First-principles data

The (010) surface of Sc2Te3 (C2/c) (12.2 Å film) was studied in HSE06, where its computed band gap equals 1.48 eV.
A (11-20)-cut slab of ScTlGeCl₆ (≈10-Å-thick layer, indices in the ordered crystal's lattice basis) was studied in N12-SX, where its computed band gap equals 4.15 eV.
A free-standing 2D crystal of In₂Ga₂Se₃Te (Pm, No. 6) (2-layer) was studied in PBEsol+D3(BJ), where its computed band gap equals 0.71 eV.
Within PBEsol, the (100) surface of BeZn3Te4 (I-42m) (6.0 Å film) is found to have a computed band gap of 0.69 eV.
HfTiGe (Fmmm, No. 69) was studied in SG4, where its computed band gap equals 0.00 eV.
Within PBEsol, TiCoSn (P6₃/mmc, No. 194) is found to have a computed band gap of 0.00 eV.
When bulk Au2Al (phase not stated) is measured, the band gap is 0 eV (metallic, no gap). The (100) surface of MoSi2-type Au2Al (I4/mmm) (6.7 Å film) was studied in HSE06, where its computed band gap equals 0.00 eV.
A (1 1 0)-oriented surface of MgTaIrZn (F-43m, No. 216) (13.3 Å thick layer) was studied in GAM, where its computed band gap equals 0.00 eV.
A (10-10)-oriented surface of SrMgAu₂Ga₂ (P-3m1, No. 164) (15.4 Å thick layer) was studied in HSE06, where its computed band gap equals 0.00 eV.
A (1 1 0)-oriented surface of CsVCl₆ (F-43m, No. 216) (7.1 Å thick layer) was studied in HSE06, where its computed band gap equals 2.22 eV.
WSeTe (C2/m, No. 12) was studied in rev-vdW-DF2, where its computed band gap equals 0.00 eV.
Experiment gives bulk UO3 (phase not stated) a band gap of 2.3 eV. Within HSE06, a (1 0 0)-oriented surface of high-pressure uranium trioxide (5.2 Å thick layer) is found to have a computed band gap of 4.05 eV.
A (1 1 0)-oriented surface of CaY₅Ru₄ (P4/mmm, No. 123) (9.6 Å thick layer) was studied in HSE06, where its computed band gap equals 0.00 eV.
Experiment gives bulk MgZn2 (phase not stated) a band gap of 0 eV (metallic, no gap). Within PBEsol, the (001) surface of MgZn2 (C2/c) (9.7 Å film) is found to have a computed band gap of 0.00 eV.
Within HSE06, HgZn4SeTe4 (Cm) is found to have a computed band gap of 0.83 eV.
Experiment gives CrSi2 (P6222) a band gap of 0.35 eV. Within PBEsol, hexagonal chromium disilicide is found to have a computed band gap of 0.34 eV.
A free-standing 2D crystal of VPtSSe₃ (Cm, No. 8) (1L nanosheet) was studied in HSE12s, where its computed band gap equals 0.95 eV.
Within vdW-DF, a (1 1 0)-oriented surface of HfAuAg (P4/mmm, No. 123) (5.0 Å thick layer) is found to have a computed band gap of 0.00 eV.
When MnSb2O6 (P321) is measured, the band gap is 1.78 eV (nanostructure, photoacoustic spectroscopy). Within HSE06, rosiaite-type manganese antimonate is found to have a computed band gap of 2.43 eV.
A (101)-cut slab of PtGaSi (around 10 Å in thickness, indices relative to the ordered structure's axes, outermost Ga exchanged for In) was studied in HSE06, where its computed band gap equals 0.00 eV.
Within r2SCAN+rVV10, a (1 0 1)-oriented surface of HfZr₂Zn₃ (P4/mmm, No. 123) (12.4 Å thick layer) is found to have a computed band gap of 0.00 eV.
Cs₂Pb₂IBr₅ (Cm, No. 8) was studied in HSE06, where its computed band gap equals 3.45 eV.
A (1 0 0)-oriented surface of HfMoO₄ (Cmmm, No. 65) (6.7 Å thick layer) was studied in HSE06 (remark: doubtful), where its computed band gap equals 1.05 eV.
A (10-10)-oriented surface of RhNiP (P-62m, No. 189) (5.1 Å thick layer) was studied in HSE06, where its computed band gap equals 0.00 eV.